CdZn4S5 in I-4m2
functional: MACE-MPA-0 (machine-learned potential)
volume: 21 Å³/atom

spiroffite-type Co$_2$Te$_3$O$_8$
functional: PBEsol
mass density: 5.792 g/cm³
mean nearest-neighbour distance: 1.948 angstrom
unit-cell parameter a: 12.54 angstrom
b: 5.122 angstrom
length of lattice vector c: 11.35 angstrom
interaxial angle β in the conventional cell: 98.63 deg
experiment: a = 12.69, b = 5.211, c = 11.632 Å (single crystal, single-crystal X-ray diffraction, on the paper's own axes)

orthorhombic ordered NiGe$_{0.5}$Si$_{0.5}$ in Pmm2, (001) in-plane biaxial strain of +1%
functional: PBEsol
longest center-to-vertex distance in the Ni coordination polyhedron: 2.711 angstrom
out-of-plane strain normal to (001): -0.650 %

SrHfNi2Sb2 in R3m
functional: BLYP
electronic DOS in a window of about ±0.2 eV centered on the Fermi energy: 0.247 states/eV per atom

orthorhombic RuCo$_2$NiSi$_8$ in Cmmm
functional: GFN1-xTB (tight binding)
remark: doubtful: it relaxed to a cell whose proportions differ from the given one's by over 8%; without LO-TO splitting
highest-frequency Γ mode without LO–TO splitting: 393 cm-1

Sc5Al3N8 in R-3m, at 12 GPa
functional: r2SCAN+rVV10
directionally averaged hole effective mass (harmonic mean): 0.441 mₑ

tetragonal BaAg$_2$GeS$_4$ in I-42m, (001) in-plane biaxial strain of +2%
functional: HSE06@PBE
calculated E$_{gap}$: 1.4 eV
experiment: unstrained BaAg2GeS4 (I-42m): band gap = 2.02 eV (powder, UV-Vis-NIR diffuse reflectance)

spinel Y$_2$CdS$_4$ in Fd-3m, (001) in-plane biaxial strain of -3%
functional: PBE0
calculated E$_{gap}$: 2.8 eV

monoclinic Si$_2$GeN$_4$ in P2$_1$/m, (100) in-plane biaxial strain of -1.2%
functional: PBEsol
directionally averaged hole effective mass (harmonic mean): 1.193 mₑ
strain energy per atom: 4.533 meV/atom
average in-plane stress (tensile positive): -5.424 GPa

tetragonal TiNiSi$_2$ in P4/mmm, +3% (001) biaxial strain, out-of-plane dimension fixed
functional: PBEsol
remark: without LO-TO splitting
highest-frequency Γ mode without LO–TO splitting: 376 cm-1

trigonal CoNi$_5$O$_6$ in P-3m1, (0001) in-plane biaxial strain of +1.2%
functional: rigid-ion Morse (force field)
volume: 9 Å³/atom

tetragonal Ba$_2$Bi in I4/mmm
functional: SCAN
electronic DOS in a window of about ±0.2 eV centered on the Fermi energy: 0.497 states/eV per atom